Computed values

Within r2SCAN, AlB2-type niobium diboride (P6/mmm, No. 191) (+2% uniaxial strain parallel to [11-20]) (remark: without LO-TO splitting) is found to have a highest zone-center phonon of 791 cm⁻¹.

BeHgS2 (R3m, No. 160) was studied in LAK (remark: without LO-TO splitting), where its highest zone-center phonon equals 599 cm⁻¹.

half-Heusler MgCuBi (F-43m, No. 216) was studied in PBEsol (remark: without LO-TO splitting), where its highest zone-center phonon equals 195 cm⁻¹.

Mg3CdSe4 (P-43m, No. 215) was studied in PBEsol (remark: without LO-TO splitting), where its highest zone-center phonon equals 298 cm⁻¹.

Nb3MoN4 (P-6m2, No. 187) was studied in PET-OMat-S (machine-learned potential) (remark: without LO-TO splitting), where its highest zone-center phonon equals 633 cm⁻¹.

Within PET-OMAD-S (machine-learned potential), potassium chloride (remark: without LO-TO splitting) is found to have a highest zone-center phonon of 135 cm⁻¹. In the lab, it shows a highest zone-centre phonon of 145.4 cm⁻¹.

Within PBEsol, SrCd2Sb2 (P-3m1, No. 164) (remark: without LO-TO splitting) is found to have a highest zone-center phonon of 140 cm⁻¹.

Within EAM (force field), L1₂-ordered Pt3Ag (remark: without LO-TO splitting) is found to have a highest zone-center phonon of 188 cm⁻¹.